Simulation summary

When CoCuIn2 intermetallic [P4/mmm] is calculated with SevenNet-l3i5 (machine-learned potential) (remark: not the ground state; doubtful: it relaxed to a cell whose proportions differ from the given one's by over 8%), the frequency of the lowest Γ-point optical mode (negative values denote imaginary frequencies) is 84.35 cm⁻¹.

When gold tin antimonide (AuSn8Sb) [C222] (biaxially strained by +3% in the (100) plane) is calculated with GGA-PBE, the distance from tin to the furthest atom in its first coordination sphere is 3.430 angstrom and the strain perpendicular to the (100) plane is -3.155 %.

We ran PBE+D3(BJ) on AlBP2 [P-6m2] (under 4.5 GPa) and found that its near-Fermi-level density of states (DOS, window half-width ≈ 0.4 eV) is 0.288 states/eV per atom.

When LiAgCSe3 [Cc] (under 6 GPa) is calculated with BLYP+D3, the volume per atom is 19 Å³ per atom.

We ran PET-MAD-S 1.6 (machine-learned potential) on Ti9Nb intermetallic [P-6m2] (-3% [0001] uniaxial strain) and found that its volume per atom is 17 Å³ per atom.

We ran HSE on scandium indium aluminum oxide (Sc2InAlO6) [P-6m2] (with the lattice vectors of Sc2GaAlO6) and found that its theoretical electronic band gap is 4.6 eV.

We ran GGA-PBE on scandium indium aluminum nitride (ScInAl2N4) [I-4] and found that its heat of formation is -1.0 eV/atom.

We ran GGA-PBE on barium titanium niobium oxide (Ba2TiNbO6) [P4/mmm] (under 10 GPa) and found that its near-Fermi-level density of states (DOS, window half-width ≈ 0.2 eV) is 0.187 states/eV per atom.

We ran GGA-PBE on scandium indium nitride (ScInN2) [I41/amd] (remark: doubtful: it includes the strain energy of another functional's geometry) and found that its heat of formation is -0.7 eV/atom.

Experiment gives unstrained TaAl3 (I4/mmm) a volume of 15.75 Å³/atom (293 K, diffraction). When D022 tantalum trialuminide (-1% [110] uniaxial strain) is calculated with GGA-PBEsol, the volume per atom is 15 Å³ per atom.

When tantalum niobium oxide (TaNbO5) [P2/m] (biaxially strained by +0.75% in the (001) plane) is calculated with GGA-PBE, the volume per atom is 18 Å³ per atom.

When BiTaO4 [I41/a] is calculated with r²SCAN (remark: doubtful: it includes the strain energy of another functional's geometry), the relative energy E_rel (reference: Cmmm structure) is -122.5 meV per atom.

When a sheet of ReTe2 (on the lattice of WTe2) is calculated with GGA-PBE, the frequency of the lowest Γ-point optical mode (negative values denote imaginary frequencies) is 117.0 cm⁻¹.

When potassium tantalum niobium oxide (K3TaNb2O9) [P4mm] is calculated with SevenNet-0 (machine-learned potential), the volume per atom is 13 Å³ per atom.

Measurements on unstrained Ge (4-layer polytype, P63/mmc) find a highest zone-centre phonon of 299 cm⁻¹ (powder, Raman). When lonsdaleite germanium (-2.25% [11-20] uniaxial strain) is calculated with GGA-PBE (remark: without LO-TO splitting), the highest phonon wavenumber at q = 0 (without LO–TO splitting) is 287 cm⁻¹.

When barium silver antimonide (Ba2AgSb) [Fm-3m] (biaxially strained by -0.5% in the (110) plane) is calculated with GGA-PBE, the volume per atom is 36 Å³ per atom.

We ran r²SCAN on a free-standing 2D crystal of bismuth(III) sulfide (biaxially strained in plane by -2%) and found that its valence band maximum below the vacuum level is 6.6 eV.

When calcium nickel vanadium oxide (CaNi2V2O8) [R-3] is calculated with PBE+U, the heat of formation is -2.2 eV/atom.

We ran MACE-MPA-0 (machine-learned potential) on tin sesquioxide [P21/c] and found that its heat of formation is -1.6 eV/atom.

We ran GW (G0W0@PBE) on GeSiO4 [Cmmm] (biaxially strained by +1% in the (100) plane) and found that its theoretical lowest direct bandgap is 5.196 eV.

When YAl3B2N6 [Cm] is calculated with LDA, the theoretical lowest direct bandgap is 0.859 eV.

When cadmium zinc selenide (CdZn4Se5) [I-4m2] (+1.6% [110] uniaxial strain) is calculated with GGA-PBE, the mean lateral strain ε_lat is -0.584 %.

When Fe2CoNi [Pmmm] (-0.5% uniaxial strain along [010]) is calculated with GGA-PBEsol, the unit-cell edge length a is 2.494 angstrom, the b lattice parameter is 3.480 angstrom, the lattice parameter c is 5.019 angstrom, the D_calc is 8.744 g/cm^3, the average nearest-neighbor distance is 2.480 angstrom and the min. Co–1NN distance is 2.479 angstrom.

When Ni5Pd3 [I4/mmm] (-1% biaxial strain in the (001) plane) is calculated with GGA-PBEsol, the net spin moment is 0.6 μB/atom.

When WN (hexagonal, WC type (Bh), P-6m2) is measured, a = 2.893, c = 2.826 Å (possibly oxygen-containing). When unstrained WN (hexagonal, P-6m2) is measured, the density is 15940 kg/m³. We ran GGA-PBEsol on WC-type tungsten mononitride (+0.5% [1-100] uniaxial strain) and found that its unit-cell edge length a is 2.857 angstrom, its lattice parameter c is 2.873 angstrom, its D_calc is 16.22 g/cm^3, its average nearest-neighbor distance is 2.184 angstrom, its min. W–1NN distance is 2.184 angstrom and its distance from tungsten to the furthest atom in its first coordination sphere is 2.188 angstrom.

When HgMg3S2Se2 [P3m1] (biaxially strained by -1% in the (11-20) plane) is calculated with TPSS, the volume per atom is 26 Å³ per atom.

We ran PBE+U on BaGdZn intermetallic [Pnma] and found that its net spin moment is 2.6 μB/atom.

We ran GGA-PBEsol on iron copper platinum boride (Fe2CuPtB4) [Pm] and found that its net spin moment is 0.1 μB/atom.

When PbCd2Te3 [P3m1] is calculated with PET-OMat-S (machine-learned potential), the volume per atom is 40 Å³ per atom.

We ran LDA on sodium copper chloride (NaCuCl2) [R-3m] (remark: doubtful) and found that its harmonic mean of the directional hole effective masses is 1.803 m0.

We ran r²SCAN on Sr2Ca2Sb2O [Imm2] and found that its heat of formation is -1.8 eV/atom.

We ran SevenNet-0 (machine-learned potential) on In2Al2NAs3 [Pm] (-1.2% [100] uniaxial strain) and found that its strain energy is 0.323 meV per atom and its uniaxial stress (+ tensile, − compressive) is -0.398 GPa.